Within vdW-DF3-opt1, aluminum-site cadmium (site 1 of 3) in Al6CuRu7 (P4/mmm, No. 123) (dopant: Cd, 8.33%) is found to have a DOS near EF (about ±0.4 eV) of 0.930 states/eV per atom.

Within r2SCAN, Gd2SrO4 (Fd-3m, No. 227) is found to have a largest atomic spin magnetic moment of 6.746 Bohr magnetons. In the lab, Gd2SrO4 (Pnma) shows an ordered moment of 6.8 μB (for Gd, 1.6 K, powder neutron diffraction).

Within MACE-MPA-0 (machine-learned potential), Cr substituting for Zn in Ti2ZnN (P63/mmc) (1 in 8) is found to have a substitution energy of 1.34 eV.

SnCd2Ag2Au4 (C2/m, No. 12) was studied in PBEsol, where its DOS near EF (about ±0.4 eV) equals 0.297 states/eV per atom.

Within PET-MAD-S 1.6 (machine-learned potential), aluminum-site thallium in AlNi2Ti (P6_3/mmc, No. 194) (on 1 of 8 sublattice sites) is found to have a substitution energy of 2.18 eV.

Within AM05, Au substituting for Ni in CaNi2Cu4 (I4/mmm) (1 in 8) (remark: doubtful: it includes the strain energy of another functional's geometry) is found to have a substitution energy of -0.49 eV.

the Ga2InAuLa (100) surface (Imm2, No. 44) (6.5 Å thick film) was studied in N12, where its surface formation energy equals 0.99 J m-2.

Tellurium-site chlorine in ScSbTe (I4/mmm, No. 139) (on 1 of 10 sublattice sites) was studied in r2SCAN, where its lattice parameter along the a axis equals 4.181 Å, its unit-cell edge length c equals 17.58 Å, its average nearest-neighbor distance at the 5-coordinate dopant site equals 3.132 Å and its relative change in mean atomic volume equals -0.684 %.

the PtFe3 (0001) surface (R-3m, No. 166) (5.2 Å thick film) was studied in PET-OMat-S (machine-learned potential), where its surface formation energy equals 2.14 J m-2.

Within HSE06, RuSc6P2 (P-62m, No. 189) (remark: doubtful: it includes the strain energy of another functional's geometry) is found to have a formation energy from the elements of -0.93 eV atom⁻¹.

Within r2SCAN+D3(BJ), a freestanding sheet of ordered In0.25Ga0.75Se (P2/m, No. 10) (2-layer stack) is found to have a cleaving energy of 0.27 J m-2.

WCr2MnO8 (Cmmm, No. 65) was studied in PBEsol+DMFT, where its maximum long-time d-shell magnetic moment in the paramagnetic phase equals 2.964 Bohr magnetons and its largest instantaneous d-shell magnetic moment equals 3.123 Bohr magnetons.

A neutral Pt-on-Hf antisite in Hf2Pt9Bi (P4/mmm) (24-atom cell) was studied in r2SCAN+SOC, where its DOS near EF (about ±0.4 eV) equals 0.566 states/eV per atom.

Within PBEsol, a neutral yttrium-site vacancy (14-fold site) in GaY3N (Cmcm, No. 63) (30-site supercell) is found to have a DOS near EF (about ±0.4 eV) of 0.695 states/eV per atom.

the ordered GaP0.5Sb0.5 (11-20) surface (P3m1, No. 156) (10.2 Å thick film) was studied in r2SCAN, where its VBM depth below vacuum equals 4.97 eV.

Within PBEsol, a (110)-cut slab of GaNi2Zr (ca. 8 Å thick, outermost gallium exchanged for germanium) is found to have a calculated VBM–CBM gap of 0.00 eV.

Within LDA, gallium-site germanium (8-fold site) in Ga3Co4Mg (R-3m, No. 166) (on 1 of 12 sublattice sites) is found to have a DOS near EF (about ±0.4 eV) of 0.528 states/eV per atom.

A neutral oxygen-site vacancy (site 1 of 3) in RhPO5 (C2/c, No. 15) (28-site supercell, all Δμ = 0 relative to the elemental phases) was studied in BEEF-vdW (remark: doubtful: it includes the strain energy of another functional's geometry), where its formation enthalpy equals 0.48 eV.

Within r2SCAN+rVV10, a neutral B interstitial in PbB2ZrO6 (R-3) (30-atom cell, from the pure elements) (remark: doubtful: it includes the strain energy of another functional's geometry) is found to have a formation enthalpy of 3.71 eV.

Lanthanum-site lutetium in 3R-CuLaO2 (on 1 of 8 sublattice sites) was studied in r2SCAN, where its substitution energy equals 0.10 eV.

the ZnIrY (100) surface (Cmcm, No. 63) (6.2 Å thick film) was studied in LDA, where its WF equals 3.24 eV.

Within AM05, a neutral sulfur-site vacancy (site 1 of 6) in Zn7CdS6Se2 (P1, No. 1) (32-site supercell, all Δμ = 0 relative to the elemental phases) (remark: doubtful: it includes the strain energy of another functional's geometry) is found to have a formation enthalpy of 3.24 eV.

Within MACE-MPA-0 (machine-learned potential), GaZnAg2Ca4 (R-3m, No. 166) (remark: without LO-TO splitting) is found to have a highest-frequency Γ mode without LO–TO splitting of 165 1/cm.

Within r2SCAN, Ti3Zr2C4N (Immm, No. 71) is found to have a DOS near EF (about ±0.4 eV) of 0.190 states/eV per atom and a mixing energy relative to Ti5C4N and Zr5C4N in the Immm structure of 70.31 meV atom⁻¹.